Computed values

GeSe (Pmmn) by HSE06 -> calculated band gap 0.6 eV [measured: GeSe (Pnma): band gap = 1.2 eV (optical)]
Al2Se3 (Cc), biaxial ε∥ = -2%, (001) plane by PBEsol+D3(BJ) -> energy relative to the unstrained cell 5.921 meV/atom, mean in-plane stress, positive in tension -2.117 GPa
Mg2GaBiO6 (R3), biaxial ε∥ = -1.5%, (10-10) plane by HSE06 -> volume 11 Å³/atom
La3YS4 (Cmmm) by MS-B86bl (remark: doubtful: it includes the strain energy of another functional's geometry) -> formation energy -2.1 eV/atom